First-principles data

compound & space group & method & remark & ΔH$_{f}$ [eV per atom] & experiment \\
\hline
intermetallic ZrPdCuIn & F$\bar{4}$3m & r²SCAN & - & -0.54 & - \\
Au$_{2}$Ge (gold germanide) & Fm$\bar{3}$m & HSE & - & 0.14 & - \\
Sn$_{2}$NbTaZrHf & Aem2 & mBEEF & doubtful: it includes the strain energy of another functional's geometry & -0.38 & - \\
YSc2InN4 & P2/m & MACE-MPA-0 (machine-learned potential) & - & -1.33 & - \\
InTi$_{4}$SiN$_{2}$ & P$\bar{6}$m2 & PET-MAD-S 1.6 (machine-learned potential) & - & -1.28 & - \\
intermetallic Ti$_{4}$MnPd$_{3}$ & P4/mmm & r2SCAN+rVV10 & doubtful: it includes the strain energy of another functional's geometry & -0.47 & - \\
Sn3Si5C6Ge2 & P3m1 & HSE & doubtful: it includes the strain energy of another functional's geometry & 0.39 & - \\
BaBi$_{2}$Ga$_{2}$O$_{7}$ (barium bismuth gallium oxide) & R32 & MACE-MPA-0 (machine-learned potential) & - & -1.91 & - \\
rock-salt vanadium carbide & - & vdW-DF & - & -0.55 & formation enthalpy = -100.8 kJ/mol, or -0.5224 eV/atom (cubic, 298 K) \\
Ge$_{2}$C$_{3}$ & Imma & rVV10 & - & 0.56 & - \\
Ga$_{2}$CaSiO$_{6}$ & Cc & HSE & - & -2.54 & - \\
intermetallic ZrMn$_{6}$GaPb$_{5}$ & P$\bar{6}$m2 & HSE & not the ground state; doubtful & 0.05 & - \\
cubic Laves phase Co$_{2}$Zr & - & HSE & doubtful: it includes the strain energy of another functional's geometry & 0.23 & formation enthalpy = -107 kJ/mol (298 K, direct synthesis calorimetry) \\
intermetallic Nb$_{2}$CoNi$_{3}$ & Cmmm & r²SCAN & - & -0.08 & - \\
intermetallic TaMo$_{2}$ & Fd$\bar{3}$m & r²SCAN & - & 0.05 & - \\
intermetallic AuPd$_{4}$NiSn$_{2}$ & Amm2 & r²SCAN & doubtful: it includes the strain energy of another functional's geometry & -0.30 & - \\
HfZrCoSi$_{2}$ (hafnium zirconium cobalt silicide) & C2/m & MS-PBEl & doubtful: it includes the strain energy of another functional's geometry & -0.84 & - \\
Ag4AlGaB2S8 & C2 & DFT-LDA & doubtful: it includes the strain energy of another functional's geometry & -0.51 & - \\
intermetallic TiRh & Pmma & PET-OMAD-S (machine-learned potential) & - & -0.75 & TiRh (phase not stated): formation enthalpy = -143 kJ/mol (calorimetry at 1400 K, high-temperature mixing calorimetry) \\
CdHg3Se2Te2 & Cmm2 & HSE & doubtful: it includes the strain energy of another functional's geometry & -0.37 & - \\
Mo$_{4}$VN$_{4}$ (molybdenum vanadium nitride) & I4/m & RPA@r2SCAN & - & -0.40 & - \\
intermetallic Rh$_{3}$Cu$_{2}$ & R$\bar{3}$m & GGA-PBEsol & - & 0.04 & - \\
V$_{10}$Si$_{6}$C & P$\bar{3}$1m & SG4 & doubtful: it includes the strain energy of another functional's geometry & -0.76 & - \\
LaInSe3 & R3m & rev-vdW-DF2 & - & -1.18 & - \\